Computed values

| formula | symmetry | system | theory | remark | result | observed |
|---|---|---|---|---|---|---|
| MgCd3Zn2Se6 (magnesium cadmium zinc selenide) | P3m1, No. 156 | - | r²SCAN | - | softest optical mode frequency at q = 0 (negative if unstable) 23.35 cm^-1 | - |
| intermetallic LiHfPtIn | F-43m, No. 216 | - | r²SCAN | - | ΔE_f -0.84 eV/atom | - |
| V6CO2 | P-31m, No. 162 | in the Ti6CO2 lattice | PBEsol | doubtful | phonon resistivity ρ_ph perpendicular to c at T = 300 K 117.7 micro-ohm cm; c-axis electron-phonon resistivity at 300 K 53.25 micro-ohm cm; total EPC strength λ 0.766; electronic mean free path at T = 300 K 1.453 nm | - |
| AuI (gold iodide) | C2/m, No. 12 | - | optB88-vdW | - | atomic volume 36.2 Å3/atom | AuI (P42/ncm): volume 32.48 Å³/atom (diffraction) |
| Cs3VO4 (cesium vanadium oxide) | I-42m, No. 121 | - | LDA+U | - | atomic volume 23.6 Å3/atom | - |
| KNaLiP | R3m | - | PBEsol | - | atomic volume 25.6 Å3/atom | - |
| Cu2Si | Fm-3m | - | PET-OMat-S (machine-learned potential) | - | softest optical mode frequency at q = 0 (negative if unstable) 160.0 cm^-1 | - |
| BeZn4Se3Te2 | Imm2 | - | r²SCAN | - | atomic volume 23.8 Å3/atom | - |
| ordered Cs0.75Rb1.25Se | Pm, No. 6 | - | PET-OMAD-S (machine-learned potential) | - | softest optical mode frequency at q = 0 (negative if unstable) 22.77 cm^-1 | - |
| ScGa2AlN4 | I-4 | - | PBEsol | - | static dielectric constant κ 10.9 | - |
| GeO2 | P-3m1, No. 164 | - | r2SCAN+D3(BJ) | - | theoretical lowest direct band-gap energy E_dir 4.189 eV | GeO2 (rutile, P42/mnm): band gap 4.6 eV |
| antiperovskite Mg3NBi | - | under 10 GPa pressure | r²SCAN | without LO-TO splitting | highest phonon wavenumber at q = 0 (without LO–TO splitting) 525 cm^-1 | - |
| KAgZrF6 | P312 | at 20 GPa | HSE06 | - | atomic volume 12.9 Å3/atom | - |
| KRbCu2ZrTe4 | P2 | - | SevenNet-l3i5 (machine-learned potential) | - | atomic volume 32.6 Å3/atom | - |
| intermetallic MgTiIrPt | I-4m2, No. 119 | - | MACE-MPA-0 (machine-learned potential) | - | ΔE_f -0.81 eV/atom | - |
| Ba2AuO2Cl | R-3m, No. 166 | under biaxial strain of +1% in the (11-20) plane | MACE-MPA-0 (machine-learned potential) | - | atomic volume 27.5 Å3/atom | - |
| Ca2N2Cl | C2/c | - | HISS | doubtful: a missing or small moment may come from starting with too little spin, or none | theoretical E_g 0.00 eV | - |
| CuNi2AuN (copper nickel gold nitride) | P4/mmm, No. 123 | - | PBEsol | - | D(E) averaged from about 0.2 eV below to about 0.2 eV above E_F 0.519 states/eV per atom; G_H 75.67 GPa; Hill Young's modulus E_H 203.8 GPa; elastic tensor component C11 372.4 GPa; elastic tensor component C12 174.7 GPa; elastic tensor component C13 149.1 GPa | - |
| intermetallic Ti4Ru | R-3m, No. 166 | - | r²SCAN | - | D(E) averaged from about 0.4 eV below to about 0.4 eV above E_F 0.926 states/eV per atom | - |
| LaNi4In | F-43m | - | PBEsol | - | D(E) averaged from about 0.2 eV below to about 0.2 eV above E_F 0.571 states/eV per atom; G_H 44.86 GPa; Hill Young's modulus E_H 121.3 GPa; elastic tensor component C11 182.2 GPa; elastic tensor component C12 113.9 GPa; elastic tensor component C44 53.86 GPa | - |
| SnCdSeTe | P63mc, No. 186 | - | rVV10 | - | electron band mass 0.20 mₑ | - |
| BaCa2O3 (barium calcium oxide) | Immm, No. 71 | - | DD-r2SCANH | - | theoretical lowest direct band-gap energy E_dir 5.207 eV | - |
| Sr2CuO2F2 | I4/mmm, No. 139 | - | vdW-DF2 | - | atomic volume 15.3 Å3/atom | - |
| intermetallic V2Pt | Fmmm, No. 69 | - | r²SCAN | without LO-TO splitting | highest phonon wavenumber at q = 0 (without LO–TO splitting) 303 cm^-1 | - |